crystal	symmetry	case	functional	remark	result	measured
D0a TaNi3	-	uniaxially strained by -1.2% along [010]	PET-OMat-S (machine-learned potential)	-	volume 12 Å³/atom	unstrained TaNi3 (Pmmn): volume 12.22 Å³/atom (diffraction)
rhombohedral ordered Hf0.4Ti0.6N	No. 166	-	PBE	-	a-axis lattice constant 3.099 Å; c lattice constant 37.73 Å; theoretical density 9.057 g/cm³; mean distance to the closest neighbouring atom 2.178 Å; shortest Ti–neighbor distance in the first coordination shell 2.149 Å; d_max from Ti to its first coordination shell 2.173 Å	-
ZrP2	P6/mmm	-	PBE	doubtful	mean magnitude of the group velocity on the Fermi surface 6.573 10⁵ m/s	-
monoclinic TiPtS2Se2	No. 10	-	PBE+D3(BJ)	-	⟨d⟩ from the Ti site to its 6 NNs 2.477 Å	-
orthorhombic ordered Ge0.3Si0.7	No. 44	(001)-plane biaxial strain: -0.8%	GFN1-xTB (tight binding)	-	calculated direct band gap 0.311 eV	-
tetragonal Ca2TiRuO6	No. 87	-	SevenNet-l3i5 (machine-learned potential)	-	lowest optical-branch frequency at the BZ center (negative for an imaginary mode) -117.7 cm-1	-
wurtzite gallium arsenide	-	-	PET-MAD-S 1.6 (machine-learned potential)	-	volume 23 Å³/atom	GaAs (F-43m): volume 22.59 Å³/atom (diffraction)
orthorhombic Cu6InBi	No. 25	(001)-plane biaxial strain: +2.4%	PBE+SOC	-	density of states within about 0.2 eV of the Fermi energy 0.299 states/eV per atom	-
cubic ZrCu	No. 221	-	PET-OMat-S (machine-learned potential)	-	volume 17 Å³/atom	-
cubic indium (In)	No. 229	-	LDA	-	volume 25 Å³/atom	In (I4/mmm): volume 26.14 Å³/atom (diffraction)
SrC2-II	C2/c	-	PBEsol	-	⟨d⟩ from the Sr site to its 10 NNs 2.930 Å	-
tungsten ditelluride (WTe2)	-	isolated sheet, +2% in-plane biaxial strain	HSEsol	-	ionization potential 5.1 eV	-